Crystal & Symmetry & System & Theory & V/N [Å³/atom] & experiment \\
\hline
orthorhombic TiMoN & Imma, #74 & - & PET-OMAD-S (machine-learned potential) & 11.8 & - \\
trigonal GaAlAs2 & P3m1, #156 & P3m1 configuration, 17% heteroatomic pairs & MACE-MPA-0 (machine-learned potential) & 23.6 & - \\
w-BN & P6_3mc, #186 & under uniaxial strain of -2.4% in the [11-20] direction & PET-OMAD-S (machine-learned potential) & 5.8 & unstrained BN (F-43m): volume = 5.91 Å³/atom (diffraction) \\
cubic Mg4TeO7 & F-43m, #216 & -2.4% (001) biaxial strain & GGA-PBEsol & 13.1 & - \\
rhombohedral KLuS2 & R-3m, #166 & -3% (10-10) biaxial strain & PBEsol+D3(BJ) & 22.0 & unstrained KLuS2 (R-3m): volume = 24.61 Å³/atom (301 K, diffraction) \\
orthorhombic Y2TaNbO8 & Immm, #71 & - & GGA-PBE & 13.5 & - \\
PbHg2ZnTe4 & Amm2 & - & GGA-PBEsol & 35.6 & - \\
Nb3CrN4 & Imm2 & - & GGA-PBEsol & 10.0 & - \\
trigonal GaAlP2 & P3m1, #156 & at a pressure of 2 GPa & r²SCAN & 19.9 & - \\
SiWO5 & Pmmm & at 8 GPa & SevenNet-l3i5 (machine-learned potential) & 11.6 & - \\
trigonal InGa2N3 & P3m1, #156 & under uniaxial strain of +2.4% in the [1-100] direction & MACE-MPA-0 (machine-learned potential) & 13.2 & - \\
rhombohedral Al4P3As & R-3m, #166 & - & r²SCAN & 16.6 & - \\
trigonal MnZnOS & P3m1, #156 & - & SevenNet-l3i5 (machine-learned potential) & 17.0 & - \\
monoclinic CuFeV2O7 & C2, #5 & +2.4% (010) biaxial strain & SevenNet-l3i5 (machine-learned potential) & 12.6 & - \\
30R-ZnS & R3m & started as R3m (form 1) & GGA-PBEsol & 19.2 & ZnS (P63mc): volume = 19.81 Å³/atom (diffraction) \\
trigonal In4Te2SeS & P3m1, #156 & P3m1 configuration, 0% heteroatomic pairs & PET-OMAD-S+D3(BJ) (machine-learned potential) & 29.2 & - \\
Ga2Sb2Se3Te3 & C2/m & - & LDA & 26.7 & - \\
orthorhombic BaSrRu2O6 & Imm2, #44 & - & SevenNet-l3i5 (machine-learned potential) & 13.1 & - \\
NbMoTe3 & P21/m & - & GGA-PBE & 24.0 & - \\
rhombohedral NbSi6C5Ge2 & R3m, #160 & - & GFN1-xTB (tight binding) & 14.9 & - \\
cubic Al4MgZnS8 & F-43m, #216 & - & MACE-MPA-0 (machine-learned potential) & 18.7 & - \\
tetragonal GaAl3N4 & P-4m2, #115 & -2.4% (110) biaxial strain & CHGNet 0.3.0 (machine-learned potential) & 10.7 & - \\
HfO2 & P42/nmc & +1% uniaxial strain along [001] & GGA-PBEsol & 11.0 & unstrained HfO2 (P21/c): volume = 11.53 Å³/atom (diffraction) \\
SiGeO4 & I41md & -2% uniaxial strain along [001] & PET-MAD-S 1.6 (machine-learned potential) & 8.5 & - \\
trigonal WMo2 & P-3m1, #164 & -0.5% (0001) biaxial strain & PET-MAD-S 1.6 (machine-learned potential) & 15.8 & - \\
trigonal Hf2ZrS6 & P-3m1, #164 & - & SevenNet-0+D3(BJ) (machine-learned potential) & 21.6 & - \\
monoclinic Cu6SbAsS8 & Pm, #6 & +1.2% (100) biaxial strain & PET-OMAD-S (machine-learned potential) & 18.6 & - \\
wurtzite AlSb & - & - & GGA-PBE & 30.0 & AlSb (F-43m): volume = 28.86 Å³/atom (diffraction) \\
orthorhombic Cd4S3Se & Pmm2, #25 & -0.8% (001) biaxial strain & Stillinger-Weber (force field) & 25.3 & - \\
tetragonal GeBiSbTe4 & I-4m2, #119 & - & LAK & 35.2 & - \\
monoclinic Zn4S3Te & Cm, #8 & -2% (001) biaxial strain & Stillinger-Weber (force field) & 21.8 & - \\
tetragonal Sr2InPO6 & P4/mmm, #123 & - & MACE-MPA-0 (machine-learned potential) & 12.6 & - \\